Calculated properties

crystal; space group; system; theory; volume [Å³ per atom]; observed
β-quartz silicon(IV) oxide; -; -0.75% uniaxial strain along [1-100]; r2SCAN+D3(BJ); 14; unstrained SiO2 (P6222): volume 13.23 Å³/atom (diffraction)
C2Si; P3m1; -2.4% biaxial strain in the (0001) plane; non-SCC DFTB (tight binding); 9; -
cadmoselite (cadmium(II) selenide); -; -1.6% biaxial strain in the (11-20) plane; PBE+D3(BJ); 29; unstrained CdSe (P63mc): volume 28.05 Å³/atom (diffraction)
Al7GaP8; No. 160; -; PBE+D3; 21; -
In2Li3; No. 166; -; PBE; 19; volume 19.18 Å³/atom (diffraction)
ClNi2P; No. 156; -; PBEsol; 15; -
kyanite (Al2O5Si); -; -; SevenNet-l3i5 (machine-learned potential); 9; volume 9.17 Å³/atom (diffraction)
BaI4Li2; No. 111; -; PBE; 47; -
CdFMgN; No. 156; at 1.5 GPa; MACE-MPA-0 (machine-learned potential); 16; -
potassium metagallate (KGaO2); No. 123; -; rev-vdW-DF2; 15; KGaO2 (Pbca): volume 15.07 Å³/atom (diffraction)
O7Sb2Si2; No. 227; -; SevenNet-0 (machine-learned potential); 11; -
CoNi3Si8; No. 65; -; PBEsol; 13; -
CdZnSe2; P-4m2; -; AM05; 26; -
B82 InNi2; -; -; PBE; 14; volume 12.97 Å³/atom (diffraction)
GdGe4Y2; No. 63; -; PBE+U; 23; -
CrMoO6; No. 6; -; rVV10; 12; -